First-principles data

formula  space group  system  lab value  theory  volume [Å3/atom]
LiScSTe  Pmm2  -2% biaxial strain in the (001) plane  -  DFT-PBEsol  21
L12 InPt3  Pm-3m  -  volume = 15.86 Å³/atom (diffraction)  DFT-PBEsol  16
SnWO5 (tin tungsten oxide)  Pm  +1% biaxial strain in the (001) plane  -  DFT-PBEsol  14
CdIn2Se2Te2  C2  -3% uniaxial strain along [100]  -  PBEsol+D3(BJ)  30
AsBrCaMg  Pmm2  -  -  PBE+SOC  34
oP10-B4Fe  -  at 2.5 GPa  B4Fe (Pnnm) at ambient pressure: volume = 7.28 Å³/atom (diffraction)  RPBE  7
O8PbSi2Zr  Pmmm  at 10 GPa  -  DFT-PBEsol  10
Al2Au intermetallic  I4/mcm  +0.75% biaxial strain in the (110) plane  unstrained Al2Au (Fm-3m): volume = 18.00 Å³/atom (diffraction)  PET-OMAD-S (machine-learned potential)  17
ZrTaC2 (zirconium tantalum carbide)  P3m1  -  -  PET-OMat-S (machine-learned potential)  12
RhCo  R-3m  +3% biaxial strain in the (0001) plane  -  CHGNet 0.3.0 (machine-learned potential)  13
MnCoNi2 intermetallic  Pmmm  -0.5% uniaxial strain along [100]  -  MEAM (force field)  11
SiO2  P6222  +3% biaxial strain in the (0001) plane  unstrained SiO2 (P6222): volume = 13.23 Å³/atom (diffraction)  Tersoff (force field)  15
Ba3Bi2O6 (barium bismuth oxide)  I4/mmm  -  -  MACE-MPA-0 (machine-learned potential)  20
Cu2GeO4Pb  P-3m1  -  -  DFT-PBE  15
GeMgO6SnZn  R3  at 4 GPa  -  rigid-ion Morse (force field)  10
body-centered tetragonal In  -  -  volume = 25.49 Å³/atom (diffraction)  DFT-PBEsol  26
Ta3Nb4N7 (tantalum niobium nitride)  C2/m  -  -  PET-OMAD-S (machine-learned potential)  11
CN3Nb2Ta2  Cm  +1.5% uniaxial strain along [100]  -  DFT-PBE  11
GeO8Si2Sn  Imm2  -1.2% biaxial strain in the (100) plane  -  DFT-PBEsol  9
monoclinic NaOH  P21/m  -3% uniaxial strain along [100]  unstrained NaOH (P21/m): volume = 10.98 Å³/atom (diffraction)  DFT-PBE  11
Ba2SrZr3O9  Cmmm  -  -  MACE-MPA-0+D3(BJ) (machine-learned potential)  15
MgCrO4  Cmcm  -1% uniaxial strain along [001]  unstrained MgCrO4 (Cmcm): volume = 11.78 Å³/atom (diffraction)  PET-OMAD-S (machine-learned potential)  12
Be5Zr intermetallic  P6/mmm  -  -  DFT-r2SCAN  10
LiAg  R-3m  -  LiAg (Pm-3m): volume = 15.90 Å³/atom (diffraction)  vdW-DF-cx  16